Simulation summary

compound	symmetry	system	theory	remark	result	lab value
InBP2	R3m	(11-20) surface, 5.5 Å film	DFT (PBE)	-	avg. NN distance r_NN 2.087 Å; slab thickness d between the centres of the outermost atoms 4.373 Å; min. internuclear distance 1.912 Å	-
Cd4SSe3	Cm	neutral Se-on-S antisite, 32-atom cell	PBEsol0	-	calculated maximum gap around the Fermi energy 2.209 eV; calculated gap between the highest occupied and lowest unoccupied levels 2.209 eV	-
Ga1 In1 S2	Pmn2_1	(100) face, t_film = 9.4 Å	DFT (r2SCAN)	-	CBM depth below vacuum 4.1 eV	-
B1 In1 N1 P1	P3m1	(11-20) face, t_film = 10.1 Å	HSE03	-	calculated E_g^dir 0.796 eV	-
Co1 Cu1	P-6m2	-	RPBE	-	magnetization M 0.8 μB/atom	-
Li2 Lu1 Mg1	Fm-3m	(110) face, t_film = 5.0 Å	WC	-	calculated E_gap 0.0 eV	-
Hf1 S1 Se1	P3m1	neutral interstitial H atom, supercell size: 27 atoms, reference: pure elements	PET-OMat-S (machine-learned potential)	doubtful: it includes the strain energy of another functional's geometry	E_form 0.8 eV	-
Pt1 S6 Se2 Sn3	P1	Cl-for-Se substitution (next to 1 Pt and 2 Sn), 1-in-4 replacement	SevenNet-l3i5+D3(BJ) (machine-learned potential)	-	substitution energy -0.8 eV	-
Cd1 Hg2 S4 Zn1	Cm	(010) face, t_film = 10.3 Å	DFT (PBE)	-	valence band maximum below the vacuum level 5.8 eV	-
FeB-type ZrSi	-	(010) face, t_film = 3.8 Å	DFT (PBEsol)	-	electronic DOS in a window of about ±0.2 eV centered on the Fermi energy 0.619 states/eV per atom	-
Ag1 Cu1 In1 Sn1	Pmn2_1	-	DFT (PBEsol)	-	formation energy from the elements 0.1 eV per atom	-
Mn1 Te1	P-3m1	Cd-for-Mn substitution, 1-in-18 replacement	DFT (PBEsol)	-	unit-cell edge length a 4.028 Å; c 6.287 Å; mean dopant–neighbour distance over the 8 closest atoms 2.971 Å; relative change in mean atomic volume 2.818 %	-
Heusler VMn2Al	-	-	r2SCAN+rVV10	doubtful	calculated E_gap 0.0 eV	-
Hf2 N3 Ti1	C2/m	(100) face, t_film = 13.2 Å	DFT (r2SCAN)	doubtful: it includes the strain energy of another functional's geometry	E_surf 1.8 J/m^2	-
α-GeSe	-	2D form, 3 monolayers	DFT (PBE)	-	calculated E_g^dir 0.944 eV	GeSe (Pnma): smallest direct gap 1.52 eV (nanostructure, 4 layers, diffuse reflectance)
Si1 Sn1	Pmma	-	PET-OMat-S (machine-learned potential)	-	formation energy from the elements 0.2 eV per atom	-
InTe	R3m	sheet, 3 layers	DFT-LDA	doubtful	valence band maximum below the vacuum level 5.1 eV	-
In1 N2 Sc1	R-3m	neutral Sc-site vacancy, biaxial ε_∥ = +2% in (0001) ({111} in cubic indices), 28 atoms/cell, μ_i from the pure elements	DFT (PBE)	-	E_form 8.4 eV	-
Hf2ZrS2Se4	Cm	-	PBE+D3(BJ)	-	unit-cell edge length a 13.55 Å; unit-cell parameter b 3.688 Å; c 8.731 Å; ρ_calc 6.524 g cm⁻³; avg. NN distance r_NN 2.594 Å; β (conventional cell) 105.0 deg	-
B8 Sc3 Y1	P6/mmm	-	rev-vdW-DF2	-	electronic DOS in a window of about ±0.4 eV centered on the Fermi energy 0.306 states/eV per atom	-
body-centered cubic Mo	-	(111) face, t_film = 9.9 Å	DFT (r2SCAN)	-	work function 4.0 eV	work function 4.55 eV (bcc, single crystal, (111) face)
Al4 Ga1 Sb5	R3m	-	DFT (PBE)	-	unit-cell edge length a 4.406 Å; c 53.91 Å; ρ_calc 4.323 g cm⁻³; avg. NN distance r_NN 2.696 Å; min. internuclear distance 2.692 Å	-
W2Mo	Cmmm	-	PW91	-	electronic DOS in a window of about ±0.2 eV centered on the Fermi energy 0.535 states/eV per atom	-
Al3 In1 N4	P3m1	neutral N-site vacancy (site 3 of 4), simulation box of 32 atoms	DFT (PBEsol)	doubtful	net spin magnetic moment per cell 0.499 Bohr magnetons; largest atomic spin magnetic moment 0.015 Bohr magnetons	-